Calculated properties

At the HSE06 level, Ni$_2$AgAl$_3$ (space group P4/mmm) shows a volume of 13 Å³/atom.

According to r²SCAN, an iodine substitutional on bromine in Cs$_2$AgBiBr$_6$ (space group I4/mmm) (1 in 18) has a lattice constant a of 8.072 Å, a lattice constant c of 11.34 Å, a mean distance from the doped site to its 2 nearest neighbours of 2.946 Å and a change in volume per atom of 1.363 %.

According to r²SCAN, a neutral vacant selenium site (site 2 of 3) in a sheet of ordered In$_{0.5}$Ga$_{0.5}$Se$_{0.75}$Te$_{0.25}$ (32-atom cell, from the pure elements) has a formation energy of 2.4 eV.

According to WC, Y$_2$Pt$_2$In (space group P4/mbm) (remark: doubtful: it includes the strain energy of another functional's geometry) has a formation energy of -1.1 eV/atom.

According to r²SCAN, ScIn$_2$N$_3$ (space group P$\bar{3}$m1) has a formation energy of -0.7 eV/atom.

According to PET-OMat-S (machine-learned potential), LaOCl (space group P4/nmm) has a volume of 20 Å³/atom. Experiment gives it a volume of 19.47 Å³/atom (293 K, diffraction).

According to HSE06, the (100) facet of CaAl$_2$Te$_4$ (space group I422) (16.0 Å film) has a mean distance to the nearest neighbour of 2.724 Å, a distance between the film's outermost nuclei of 15.32 Å and a shortest distance between two atoms of 2.612 Å.

According to r²SCAN, a (001) film of Ni5SnAs2 (about 11 Å thick (on the ordered crystal's own axes), with Sb for the outermost As) has a calculated band gap of 0.0 eV.

According to r²SCAN, CrB-type TaB has a density of states within about 0.4 eV of the Fermi level of 0.199 states/eV per atom.

According to BEEF-vdW, a bismuth substitutional on arsenic (site 1 of 3) in B$_6$PAs$_3$Sb$_2$ (space group P3m1) (1 in 12) (remark: doubtful: it includes the strain energy of another functional's geometry) has a substitution energy of 2.2 eV.

According to r2SCAN+rVV10, an indium substitutional on iridium in Ca$_5$Ir$_3$O$_{12}$ (space group P$\bar{6}$2m) (1 in 6) has a substitution energy of -1.0 eV.

According to r2SCAN+rVV10, a palladium substitutional on tin in 1T-SnSe$_2$ (1 in 9) has a lattice constant a of 3.809 Å, a lattice constant c of 6.202 Å, a mean distance from the doped site to its 6 nearest neighbours of 2.543 Å and a change in volume per atom of -1.565 %.

According to HSE06, the (110) facet of NiTaO$_4$ (space group I4$_1$md) (7.0 Å film) has a largest spin moment on one atom of 1.036 μB.

According to MACE-MPA-0 (machine-learned potential), the (110) facet of Pd$_2$NiAu$_3$Sn$_6$ (space group C2/m) (4.0 Å film) has a surface energy of 0.6 J/m2.

According to rev-vdW-DF2, Sr$_2$CaNi$_7$B$_2$ (space group C2/m) has a density of states within about 0.4 eV of the Fermi level of 0.390 states/eV per atom.

At the r2SCAN-L level, Si substituting for P (site 3 of 3) in In2NP (space group Cm) (1 in 9) (remark: doubtful: it includes the strain energy of another functional's geometry) shows a substitution energy of 1.9 eV.

At the r²SCAN level, a cadmium substitutional on gallium (site 3 of 6) in Ga$_6$AlP$_3$As$_4$ (space group Cm) (1 in 18) shows a lattice constant a of 6.843 Å, a lattice constant b of 3.952 Å, a lattice constant c of 22.74 Å, a mean distance from the doped site to its 4 nearest neighbours of 2.571 Å and a change in volume per atom of 0.918 %.

According to WC, VRh$_7$ (space group Fm$\bar{3}$m) has a density of states within about 0.4 eV of the Fermi level of 1.104 states/eV per atom.

At the PBEsol level, neutral carbon in an interstitial position in Au$_{10}$Zn$_2$Bi (space group P$\bar{1}$) (26-atom cell) shows a largest shift of a host atom of 0.305 Å.

At the r²SCAN level, the (010) facet of SrMgZn$_2$F$_8$ (space group Cmmm) (3.5 Å film) shows an ionization energy of 7.0 eV.

According to LDA, the (001) facet of CsBH$_4$ (space group F$\bar{4}$3m) (14.4 Å film) has a calculated band gap of 5.5 eV.

At the r²SCAN level, the (010) facet of BaCuCrTe$_3$ (space group P2$_1$/m) (8.4 Å film) shows a surface energy of 0.5 J/m2.

At the HSE06 level, the (100) surface of LuScO3 (space group Pnma) (8.4 Å film) shows a calculated band gap of 4.4 eV.

At the r2SCANh level, CsCd$_2$BO$_3$Cl$_2$ (space group R32) shows a volume of 27 Å³/atom.